DFT results

r2SCAN meta-GGA predicts that TaMoSi (space group Ima2) has a mass per unit volume of 11.08 g/cc, a mean nearest-neighbour distance of 2.559 Å, a cell parameter a of 5.012 Å, a lattice parameter b of 6.044 Å, a length of lattice vector c of 6.037 Å and an average distance from the Ta site to its 15 nearest neighbors of 2.969 Å.

HSE06 hybrid DFT predicts that K2CaSn2S4 (space group C2/m) has a computed minimum direct energy gap of 1.671 eV.

PET-MAD-S 1.6 (machine-learned potential) predicts that LiSrAs (space group P4/nmm) has an atomic volume of 23.5 Å3/atom. Experiment gives LiSrAs (Pnma) a volume of 23.13 Å³/atom (295 K, diffraction).

r2SCAN meta-GGA predicts that BeSe (space group P42/mnm) has a computed band gap Eg of 3.34 eV. Experiment gives BeSe (F-43m) a band gap of 4.2 eV.

HISS predicts that CsYHgBr6 (space group P312) has a computed minimum direct energy gap of 3.828 eV.

DFT (PBEsol) gives La2PtPdP2 (space group P-6m2) an incompressibility of 120 GPa.

SevenNet-l3i5 (machine-learned potential) predicts that CoNiAgIr (space group Pmm2) (under uniaxial strain of -0.5% in the [010] direction) (remark: without LO-TO splitting) has a top zone-centre optical mode of 266 cm⁻¹.

MACE-MPA-0 (machine-learned potential) gives MnNi5 (space group P4/mmm) (remark: not the ground state) a lowest zone-centre optic mode frequency (negative when imaginary) of 104.3 cm⁻¹.

BLYP+U gives Sr2RuHgO6 (space group C2/m) (in the unit cell of Sr2RuZnO6) a net magnetization of 0.20 μB/atom.

HSEsol+SOC predicts that CsRbO2Cl (space group Cm) has an atomic volume of 28.5 Å3/atom.

DFT (PBEsol) predicts that BaSrCu2 (space group P4/mmm) (in the unit cell of BaSrZn2) has a bulk resistivity at room temperature of 44.8 μΩ-cm.

HSE12s gives Ta6NiPt3 (space group Amm2) ((100) biaxial strain, ε = +1.5%) a computed band gap Eg of 0.00 eV.